Computed values

PW91 run on K4CuCrS4 in I222, -1% biaxial strain in the (001) plane finished: computed band gap = 0.00 eV
RPBE run on ZrSe2 in Fm-3m finished: computed band gap = 0.00 eV [expt.: ZrSe2 (C6 (CdI2 type), P-3m1): optical gap = 1.2 eV (298 K)]
HSE06@PBE run on CsRbCd2F6 in Fm-3m, -1% uniaxial strain along [111] finished: computed band gap = 5.10 eV
mBJ run on cubic GeSe, at 1.5 GPa finished: computed band gap = 0.00 eV [expt.: GeSe (Pnma) at ambient pressure: band gap = 1.2 eV (optical)]
PBE run on Cu2FeSnS4 in Fmm2, +1.5% biaxial strain in the (001) plane finished: computed band gap = 0.00 eV [expt.: unstrained Cu2FeSnS4 (I-42m): band gap = 1.5 eV]
LDA run on TiSeTe, two-dimensional (2D) nanosheet, -1% uniaxial strain along a shortest lattice vector finished: computed band gap = 0.00 eV
r2SCAN+rVV10 run on YTaP2Cl2 in R-3m, at 6 GPa finished: computed band gap = 0.00 eV
RPBE+D3 run on tetragonal BiOBr in P4/nmm finished: computed band gap = 2.15 eV [expt.: band gap = 2.87 eV]
PBE run on InGaZnO4 in R3m, +1.5% biaxial strain in the (0001) plane finished: computed band gap = 1.10 eV [expt.: unstrained InGaZnO4 (R-3m): band gap = 3.27 eV (powder, optical gap)]
PBEsol+D3(BJ) run on NaMgF3 in Pnma, +0.75% biaxial strain in the (001) plane finished: computed band gap = 6.91 eV
r2SCAN+D3(BJ) run on NaGaSeTe in R3m, on the lattice of InGaSeTe finished: computed band gap = 0.00 eV
HSE06@PBE run on MgCd2Zn3O6 in Cm, at 5 GPa finished: computed band gap = 2.16 eV
WC run on Pb2SeTe in R-3m, at 1 GPa finished: computed band gap = 0.33 eV [expt.: PbSe0.5Te0.5 (alloy, Fm-3m) at ambient pressure: band gap = 0.3 eV (300 K, optical gap)]
revPBE run on GaAl2H9 in P-3m1 finished: computed band gap = 0.00 eV
mBJ run on SnSi2O6 in C2, on the lattice of GeSi2O6 finished: computed band gap = 5.50 eV
optB88-vdW run on LiCuIn2S4 in I-4 finished: computed band gap = 0.71 eV
PBE+D3(BJ) run on Cs3SbAsCl9 in P3m1 finished: computed band gap = 2.39 eV
PBEsol run on HfWN2 in P-6, +0.75% biaxial strain in the (0001) plane finished: computed band gap = 0.00 eV
HSEsol run on InNa3O2 in Pmmm finished: computed band gap = 0.00 eV
AM05 run on ordered Ta0.5Nb0.5C in P-6, +2.25% uniaxial strain along [0001] finished: computed band gap = 0.00 eV
PBE0@PBE run on Be4TeO7 in F-43m, at 3 GPa finished: computed band gap = 4.15 eV
PBEsol run on CuIn5O8 in F-43m finished: computed band gap = 0.00 eV
GW (G₀W₀@PBE) run on LaYO3 in P3m1 finished: computed band gap = 5.91 eV
GLLB-SC run on Sc3In2AlN6 in C2/m, +3% biaxial strain in the (001) plane finished: computed band gap = 3.44 eV
PBE run on ZrMoSi4 in P2, +0.8% uniaxial strain along [001] finished: computed band gap = 0.00 eV
LDA run on Si3CO8 in C2, +0.75% biaxial strain in the (001) plane finished: computed band gap = 5.73 eV
PBEsol run on Sc2O2Se in I4/mmm finished: computed band gap = 1.13 eV
PBE run on Sc6BN7 in C2/m (remark: doubtful: so small a gap may close between the k-points) finished: computed band gap = 0.05 eV
r2SCAN+D3(BJ)-ATM+SOC run on KLiO in I4/mmm finished: computed band gap = 1.98 eV
r²SCAN run on C40 VSi2 in P6422, -1.6% uniaxial strain along [11-20] finished: computed band gap = 0.00 eV [expt.: unstrained VSi2 (P6222): band gap = 0 eV (a metal, no gap)]
HSE06 run on Ba2SnTiO6 in P4/mmm finished: computed band gap = 3.05 eV
LDA run on NbV4C3 in P63/mmc, at 5 GPa finished: computed band gap = 0.00 eV